| compound | symmetry | system | functional | remark | result | measured |
|---|---|---|---|---|---|---|
| SnSi2 | F222 | Bi_{Sn}, under +1.6% of biaxial strain in the (110) plane, 25% Bi | DFT (PBEsol) | - | lattice parameter along the a axis 5.769 angstrom; cell length b 5.892 angstrom; cell parameter along the c axis 17.71 angstrom; average bond length at the dopant site (4 nearest neighbors) 2.704 angstrom; volumetric strain based on volume per atom 0.897 % | - |
| B2NP | R3m | (11-20) face, 5.8 Å film | DFT (PBE) | - | average nearest-neighbor distance 1.578 angstrom; film thickness measured between the outermost atomic centers 5.489 angstrom; minimum interatomic distance 1.436 angstrom | - |
| Te | Pm-3m | - | PBE+D3(BJ) | - | density of states within about 0.4 eV of the Fermi energy 0.583 states/eV per atom; Hill-averaged shear modulus GH 10.28 GPa; E_Hill 29.10 GPa; elastic stiffness coefficient c11 111.8 GPa; elastic stiffness coefficient c12 30.75 GPa; elastic stiffness coefficient c44 1.96 GPa | Te (P3121): Young's modulus = 41 GPa; Te (trigonal, P3121): shear modulus = 16 GPa |
| ZrVF6 | I4/mmm | Zr_{V}⁰, 32-atom cell | hybrid DFT (HSE06) | - | calculated energy of the lowest unoccupied state relative to the highest occupied state 0.000 eV; net magnetic moment of the simulation cell (spin only) 1 Bohr magnetons; max. atomic spin moment ms 2.232 Bohr magnetons | - |
| WMoO6 | Pmn21 | two-dimensional crystal, 1 layer | r²SCAN+rVV10 | doubtful | ionization potential 8.55 eV | - |
| HfZrTi2Ge2Si6 | C2 | - | LAK | - | density of states within about 0.4 eV of the Fermi energy 0.322 states/eV per atom | - |
| HfTi3O8 | P2 | Li_{i}⁰, 24-atom cell | DFT (PBE) | - | calculated energy of the lowest unoccupied state relative to the highest occupied state 0.000 eV | - |
| Al4MgZnO8 | F-43m | - | MACE-MPA-0 (machine-learned potential) | - | heat of formation -2.96 eV per atom | - |
| MgZnSe2 | P3m1 | Al_{Zn}, 1 in 9 | PET-OMat-S (machine-learned potential) | - | substitutional energy 0.38 eV | - |
| Ni6PGaSn | P-6 | - | DFT (PBEsol) | - | heat of formation -0.40 eV per atom | - |
| Ge2Sb2Se5 | P-3m1 | two-dimensional crystal, 1 layer | rev-vdW-DF2 | - | electron affinity χ 4.86 eV | - |
| NaCl-type CrC | - | Nb_{Cr}, 1 in 16 | PET-OMat-S (machine-learned potential) | - | substitutional energy -0.16 eV | - |
| TiZrSn2S8 | C2/m | - | DFT (PBE) | doubtful: it includes the strain energy of another functional's geometry | mixing enthalpy with respect to R-3m TiSn3S8 and R-3m TiZr3S8 29.64 meV/atom | - |
| α-quartz SiO2 | - | (0001) face, 12.7 Å film | DFT (PBEsol) | - | electron affinity χ 4.63 eV | SiO2 (amorphous): electron affinity = 0.9 eV (300 K, approximate) |
| VMoN2 | P3m1 | Fe_{V} (site 1 of 2), 25% Fe | DFT (PBEsol) | - | density of states within about 0.4 eV of the Fermi energy 0.457 states/eV per atom; spin polarization ratio near the Fermi energy 2.97 %; net magnetic moment of the simulation cell (spin only) 2.516 Bohr magnetons; max. atomic spin moment ms 2.668 Bohr magnetons | - |
| CoAuAl3 | P3m1 | Vac_{Al}⁰ (11-fold site), 30-atom cell | DFT (PBEsol) | - | density of states within about 0.4 eV of the Fermi energy 0.372 states/eV per atom | - |
| chalcopyrite MgSiAs2 | - | S_{As}, 1 in 16 | DFT (PBEsol) | - | substitutional energy 0.01 eV | - |
| CoPd | R-3m | (10-10) face, 5.3 Å film | DFT (PBEsol) | - | total magnetic moment per atom 1.15 Bohr magnetons per atom | - |
| Ba5Al9 | R-3m | - | DFT (PBE) | - | density ρ 3.930 g/cm³; average nearest-neighbor distance 3.049 angstrom; lattice parameter along the a axis 6.071 angstrom; cell parameter along the c axis 36.92 angstrom; average distance from Ba to its 14 nearest neighbors 3.669 angstrom | - |
| Ta2O5 | Cmmm | N substituting for O (site 1 of 3), 10% N | DFT (PBEsol) | - | lattice parameter along the a axis 3.839 angstrom; cell length b 13.03 angstrom; cell parameter along the c axis 3.866 angstrom; average bond length at the dopant site (2 nearest neighbors) 1.995 angstrom; volumetric strain based on volume per atom -0.360 % | - |
| ZrTiO4 | P2/c | - | PBE+U | - | calculated smallest direct gap 2.907 eV | ZrTiO4 (alloy, Pbcn): band gap = 3.65 eV (diffuse reflectance at room temperature) |
| VOBr | - | Cl_{O} in a sheet, 25% Cl | DFT (PBEsol) | - | distance between the outermost atomic planes 5.401 angstrom; average bond length at the dopant site (4 nearest neighbors) 2.376 angstrom; per-atom area change ΔA/A0 8.978 % | - |
| Cs2SnBr2I4 | I4/mmm | (101) face, 13.6 Å film | DFT (PBE) | - | average nearest-neighbor distance 3.030 angstrom; film thickness measured between the outermost atomic centers 10.36 angstrom; minimum interatomic distance 2.677 angstrom | - |
| Si5GeN8 | Pm | Vac_{N}⁰ (site 2 of 8), 28-atom cell, from the pure elements | PET-OMat-S (machine-learned potential) | - | E_form 4.57 eV | - |